DFT results

[r²SCAN] ZrGe2 (P4/nmm): E_form = -0.4 eV/atom
[r²SCAN] Pd₃InSn₂ intermetallic (P6̄m2): E_form = -0.4 eV/atom
[OFR2] Y₄CoTe₃ (yttrium cobalt telluride) (Cmmm) (remark: doubtful: it includes the strain energy of another functional's geometry): E_form = -1.1 eV/atom
[GGA-PBEsol] Mn₃Ga₄ intermetallic (Immm): E_form = 0.0 eV/atom
[GGA-PBEsol] Tl2MnSnTe4 (I-42m): E_form = -0.2 eV/atom
[rSCAN] BaZrIrAl intermetallic (F4̄3m): E_form = 0.1 eV/atom
[PET-OMat-S (machine-learned potential)] Sc3Cu3SeS5 (P31m): E_form = -1.3 eV/atom
[OFR2] ScNi₄Cu intermetallic (F4̄3m): E_form = -0.3 eV/atom
[r²SCAN] Mg₆Si₂NF (Fm3̄m): E_form = -0.7 eV/atom
[rev-vdW-DF2] Hf₂Ti₂SSe₇ (P3m1): E_form = -1.3 eV/atom
[GGA-PBEsol] Ti₄MoCo₃ intermetallic (P4/mmm): E_form = -0.3 eV/atom
[GGA-PBEsol] CdHg₂Zn₂S₅ (cadmium mercury zinc sulfide) (R3m): E_form = -0.5 eV/atom
[MACE-MPA-0 (machine-learned potential)] Ir4PtNi (Pm): E_form = 0.1 eV/atom
[GGA-PBEsol] CaCu₂Si₂ (calcium copper silicide) (I4/mmm): E_form = -0.4 eV/atom
[PET-OMat-S (machine-learned potential)] CsCl-type ScSb: E_form = -0.6 eV/atom; vs measured: ScSb (Fm-3m): formation enthalpy = -224 kJ/mol (298 K, direct synthesis calorimetry)
[OFR2] Rh₂Co₃ intermetallic (I4/mmm): E_form = 0.1 eV/atom
[MACE-MPA-0 (machine-learned potential)] Mn₂RhAuSb₂ (manganese rhodium gold antimonide) (P4̄m2): E_form = -0.2 eV/atom
[HSE06] Mn4Pt2ZnCu (C222): E_form = -0.5 eV/atom
[SevenNet-l3i5 (machine-learned potential)] TaMoNiGa₅ intermetallic (Pmm2): E_form = -0.2 eV/atom
[MACE-MPA-0 (machine-learned potential)] Ca4MgSe5 (R-3m): E_form = -1.9 eV/atom
[MACE-MPA-0 (machine-learned potential)] Hf₄FeCu₃ intermetallic (Pmmm): E_form = -0.2 eV/atom
[HSE06] HfSb₂ (hafnium antimonide) (Pnma) (remark: doubtful: it includes the strain energy of another functional's geometry): E_form = -0.5 eV/atom
[optB86b-vdW] Co₃CuAg₄ intermetallic (P3m1) (remark: doubtful: it includes the strain energy of another functional's geometry): E_form = 0.3 eV/atom
[PBEsol+D3] C10H16N2O3Te4 (C2/c) (remark: doubtful: it includes the strain energy of another functional's geometry): E_form = -0.1 eV/atom